Pb2SbNbO6 in Pmm2 / DFT-PBE (remark: doubtful: it includes the strain energy of another functional's geometry) / E_form: -1.46 eV per atom
ZnSnO2 in P4mm / DFT (LDA) / volume per atom: 15.6 Å³ per atom
Ni3Te2 in P21/m, biaxial ε∥ = +0.5%, (001) plane / DFT-PBEsol / DOS near EF (about ±0.2 eV): 0.820 states/eV per atom / strain-induced change in total energy: 0.360 meV per atom / mean in-plane normal stress in the tension-positive convention: 0.819 GPa
CeB6 in Pm-3m / MACE-MPA-0 (machine-learned potential) / E_form: -0.53 eV per atom [experiment: formation enthalpy = -81 kcal/mol (298 K)]
TaNb3P4 in C2, -0.5% uniaxial strain along [100] / DFT-PBEsol / strain-induced change in total energy: 0.485 meV per atom / applied uniaxial stress (σ > 0 for tension): -1.886 GPa
VS2, sheet, +3% uniaxial strain in its plane, at right angles to a shortest lattice vector / DFT (LDA) / DOS near EF (about ±0.2 eV): 0.776 states/eV per atom / uniaxial stress (tension positive): 2.871 N/m
NiO in R-3m / DFT-PBE / G_VRH: 76.65 GPa / E_VRH: 203.4 GPa / elastic constant C11: 295.7 GPa / elastic constant C12: 141.4 GPa / elastic constant C13: 155.1 GPa / elastic constant C33: 270.7 GPa [experiment: shear modulus = 89.5 GPa (trigonal, single crystal, 300 K, Hill average from single-crystal constants, ultrasonic pulse), Young's modulus = 231.9 GPa (single crystal, 298 K, Voigt-Reuss-Hill average of measured pseudocubic elastic constants)]
SrCaAlTaO6 in F-43m / DFT-PBEsol / volume per atom: 11.5 Å³ per atom
TiTaAl2 in C2/m, under uniaxial strain of +0.75% in the [010] direction / DFT (LDA) / DOS near EF (about ±0.4 eV): 0.620 states/eV per atom
RuSe2 in P42/mnm / DFT-PBEsol / DOS near EF (about ±0.2 eV): 0.457 states/eV per atom / intraband plasma frequency ωp (isotropic average): 2.730 eV / unscreened plasma energy in the basal plane: 2.899 eV / intraband plasma frequency ωp (E ∥ c): 2.353 eV / product of resistivity and electron mean free path, averaged over directions: 26.13 10⁻¹⁶ Ω m² / ab-plane ρ × λ: 23.85 10⁻¹⁶ Ω m²
Re2Se3Te in P3m1 / PBE+D3(BJ) / net magnetic moment μ: 0.06 μB per atom
Li4Sb3Br3 in Cm / MACE-MPA-0 (machine-learned potential) / volume per atom: 30.8 Å³ per atom